| formula | space group | case | functional | remark | result | lab value |
|---|---|---|---|---|---|---|
| ordered MgSiAs0.5P1.5 | C2 | - | HSE06 | - | net spin moment 0.00 μ_B/atom | - |
| SrCu2Sb2 | P4/nmm | (110) surface plane | r2SCAN+rVV10 | - | surface formation energy 0.81 J m-2 | - |
| kappa-phase Hf9W4B | - | - | r2SCAN | - | B_0 160 GPa | - |
| Tb(SeO3)F | P21/m | - | HSE06 | without LO-TO splitting | maximum zone-center phonon frequency (no LO-TO splitting) 893 cm⁻¹ | - |
| ordered Cs0.75Rb0.25O2 | I-42m | - | r2SCAN | the magnetic order is undecided | maximum local moment m_max 0.32 Bohr magnetons; μ_0M_s 0.00 T; min(E_non-FM) − E_FM -1 meV per magnetic atom | - |
| AgCu3Al4Se8 | P1 | - | HSE06 | - | calculated electronic band gap 2.28 eV | - |
| Tl2HgSnTe4 | I-42m | - | HSE06 with spin-orbit coupling where it matters, averaged at 300 K, over all directions | - | HSE06 mean hole effective mass m_h* 0.40 m_e | - |
| Sc2Zr5O13 | R3 | - | PBEsol | - | calculated E_g^dir 3.91 eV | - |
| Cs16IF15 | Fm-3m | - | r2SCAN | - | E_form -2.68 eV per atom | - |
| PrAsO3 | P21/m | (11-1) surface plane | r2SCAN | - | surface formation energy 0.48 J m-2 | - |
| In2SeS2 | I41md | - | QSGW with the vertex | - | fundamental gap from vertex-corrected quasiparticle self-consistent GW 3.40 eV; vertex-corrected QSGW direct band gap 3.40 eV | - |
| ScRhSi2 | Pnma | - | r2SCAN+rVV10 | - | mass density 5.64 g/cm³; energy relative to the most stable decomposition products -40 meV/atom; cohesive energy per atom 5.88 eV per atom; electronic DOS g(E_F) 0.17 per eV per atom | density = 5.62 g/cm³ (ordered YZn3 type, from lattice constants, X-ray diffraction) |
| CoSbSe | P213 | (100) surface | HSE06, as a correction to r2SCAN+rVV10 | - | ionisation potential at the HSE06 level 5.45 eV; depth of the HSE06 conduction band minimum below the vacuum level 4.25 eV | - |
| Fe3Co2Ga3 | R3m | - | r2SCAN | - | net spin moment 1.24 μ_B/atom | - |
| RbSnS4 | P21/c | - | r2SCAN+rVV10 | - | mass density 3.29 g/cm³; energy relative to the most stable decomposition products -11 meV/atom; cohesive energy per atom 3.48 eV per atom | density = 3.29 g/cm³ (α, monoclinic, calculated from X-ray cell) |
| Ge3As2P | C2/m | - | DD-r2SCANH with spin-orbit coupling | - | calculated electronic band gap 1.52 eV | - |
| TiNb3C4 | Cmmm | (010) surface | r2SCAN | - | surface formation energy 1.56 J m-2 | - |
| TiW3 | Immm | (103) surface plane | r2SCAN | - | electron work function 3.90 eV | - |
| Zr5Ga3C | P63/mcm | pH: 7 | a Pourbaix diagram (r2SCAN, with tabulated energies of ions and oxides) | - | ΔG_pbx (pH 7, 1.23 V) 7.49 eV per atom; fraction of non-O, non-H atoms dissolved or released as gas at pH 7 and 1.23 V 11 %; V(O-containing solid products)/V(parent) at pH 7, E = 1.23 V 1.6 | - |
| eta6-Cu5Sn4 | C2 | - | r2SCAN | - | E_form 0.03 eV per atom | - |
| SrGa2As2 | R-3m | - | r2SCAN+rVV10 | - | B_0 61 GPa | - |
| Sr6YAl(BO3)6 | R-3 | - | G0W0@r2SCAN | - | quasi-particle gap from single-shot GW 7.98 eV | - |
| chalcopyrite AgInS2 | - | (101) surface plane | r2SCAN+rVV10 | - | surface formation energy 0.55 J m-2 | - |
| BaCu2Se2 | I4/mmm | - | r2SCAN | - | average volume per atom 21.5 Å3/atom | volume = 21.52 Å³/atom (diffraction) |